Simulation summary

At the r2SCAN+rVV10 level, Al2 S4 Te1 (I4/m) shows a mean atomic volume of 23.0 Å3/atom.

At the r2SCAN+rVV10 level, wurtzite MgS (P63mc) shows a mean atomic volume of 22.5 Å3/atom. Measurements on MgS (Fm-3m) find a volume of 17.61 Å³/atom (diffraction).

According to DFT (r2SCAN), O12 P4 Pb1 Tl2 (I-4) has a mean atomic volume of 15.7 Å3/atom.

At the DFT (r2SCAN) level, Ag1 Hg1 Li1 Mg1 (F-43m) shows a mean atomic volume of 17.9 Å3/atom.